Calculated properties

[r²SCAN+U] monoclinic V2O3 in C2/c: calculated band gap = 0.77 eV [lab value: band gap 0.6 eV (at an unstated temperature)]
[r²SCAN+D4] rhombohedral Sc2C in R-3m (remark: the magnetic order is undecided): net moment = 0.05 μB per atom
[r²SCAN] Y2Pd2O5 in P42/m: density = 6.97 g/cm³, energy above competing phases = 3 meV/atom, cohesive energy = 5.82 eV/atom
[r²SCAN] orthorhombic Nb2N3(100) surface in Pnma: work function = 5.41 eV
[HSE06+D3] monoclinic TlBi5B10O24 in P2_1: net moment = 0.00 μB per atom
[r²SCAN] trigonal Hf3CoIrCuInSb2(11-20) surface in P3m1, NM calculation: surface energy = 1.85 J/m²
[r²SCAN+rVV10] Mg2Rh3Sb2 in R3m: volume = 17.1 Å³ per atom
[r²SCAN] tetragonal ZnGeN2(110) surface in P-4m2 (remark: may be polar): surface energy = 2.26 J/m²
[r²SCAN+rVV10] rhombohedral ordered CdTe0.8S0.2 in R3m, neutral Cd vacancy: change of the net moment by a vacancy = 0.00 μB
[r²SCAN] trigonal Si4O7Te in P-3m1: density = 1.67 g/cm³, energy above competing phases = 68 meV/atom, cohesive energy = 5.99 eV/atom
[HSE06] monoclinic Li8Sr3Ca3CuP3N12 in P2_1: calculated band gap with spin-orbit coupling = 3.29 eV, density = 3.42 g/cm³, energy above competing phases = 25 meV/atom
[r²SCAN] rhombohedral ScTi2N2 in R-3m: volume = 12.0 Å³ per atom